Calculated properties

r2SCAN+D4 predicts that Na2Be4(B2O5)(BO3)2 in P1 has a V/N of 9.5 A^3/atom.
HSEsol predicts that bütschliite K2Ca(CO3)2 has a lattice parameter a of 5.330 Å and a c-axis length of 18.038 Å. Measurements on it find a = 5.382, c = 18.156 Å (diffraction).
vdW-DF3-opt2 predicts that Tl3AsS4 in Pnma has a V/N of 27.4 A^3/atom. Measurements on Tl3AsS4 (Pnma) find a volume of 27.39 Å³/atom (diffraction).
B3LYP gives rock-salt silver fluoride a calculated E_gap of 1.85 eV. Experiment gives AgF (Fm-3m) a band gap of 2.8 eV (rocksalt, indirect).
r2SCANh gives half-Heusler yttrium platinum antimonide a formation enthalpy of -1.44 eV atom⁻¹.
HSE06 hybrid DFT predicts that Mn4Nb2O9 in P-3c1 (remark: of the electrons alone, at long wavelengths) has a refraction index of 2.14 and a birefringence magnitude of 0.0753.
PET-MAD (a learned potential that was trained on r2SCAN), at its own relaxed structure and not DFT's predicts that antifluorite Li2S in Fm-3m has a V/N of 15.3 A^3/atom. Measurements on Li2S (Fm-3m) find a volume of 15.62 Å³/atom (diffraction).
OFR2 gives MnPS3 in C2/m (remark: in its own antiferromagnetic order) a magnetization M of 0.00 Bohr magnetons per atom.